First-principles data

formula	symmetry	system	experiment	method	remark	highest Γ-point phonon frequency [cm-1]
thortveitite-type indium disilicate	-	[001] axis strained uniaxially by -2%	unstrained In2Si2O7 (C2/m): highest zone-centre phonon = 1175 cm⁻¹ (infrared spectroscopy)	SOGGA	without LO-TO splitting	1140
Rb$_{3}$O$_{4}$F	I4/mmm	-	-	SevenNet-l3i5 (machine-learned potential)	without LO-TO splitting	1158